Calculated properties

crystal	space group	system	functional	remark	result	expt.
ordered Al₀.₇₅Ga₀.₂₅N	P-43m	-	PET-MAD-S 1.6 (machine-learned potential)	-	mixing enthalpy with respect to F-43m AlN and F-43m GaN -2.697 meV/atom	-
Heusler YAu₂In	Fm-3m	-	PBEsol	-	density of electronic states g(E) within roughly 0.2 eV on either side of the Fermi level 0.413 states/eV per atom; Drude ħω_p (rms average over x, y and z) 6.271 eV; ⟨ρλ⟩ (orientational average) 11.49 10⁻¹⁶ Ω m²	-
ordered Ga₀.₂₅Al₀.₇₅Sb	Pmm2	-	vdW-DF2	-	formation enthalpy -0.30 eV per atom	-
Sr₃La₃P₃TeSe₂	Cm	-	PBEsol	doubtful	orientationally averaged electronic relative permittivity εr,∞ 9.226; mean long-wavelength refractive index 3.037	-
Al₂NP	R3m	-2.4% biaxial strain in the (0001) plane	SCAN+rVV10	-	strain energy per atom 14.86 meV/atom; average in-plane stress (tensile positive) -6.498 GPa	-
HfTiSi	I4/mmm	-	GAM	-	product of resistivity and electron mean free path along the c direction 12.43 10⁻¹⁶ Ω m²; structural energy difference relative to the P-62m form 69.31 meV/atom	-
germanium selenide (GeSe)	I4/m	-	rVV10	-	atomic volume 29.2 Å³ per atom	GeSe (Pnma): volume = 22.91 Å³/atom (diffraction)
AuAlSiSe4	I-4	-	PBEsol	-	atomic volume 23.3 Å³ per atom	-
GaAlN2	P4/nmm	at 2 GPa	DD-RSH-CAM	-	calculated band gap Eg 4.08 eV	-
HgAl4As4S	R3m	on the lattice of HgGa4As4S	PBEsol	without LO-TO splitting	highest-frequency Γ mode without LO–TO splitting 453 cm^-1	-
Ba₃Sr₃As₄P₂	P-62m	-	TASK	-	calculated smallest valence-to-conduction band gap at the same k-point 1.450 eV	-
ZrS₂Br₂	C2/m	-1% biaxial strain in the (001) plane	r2SCAN+D3(BJ)	-	atomic volume 26.0 Å³ per atom	-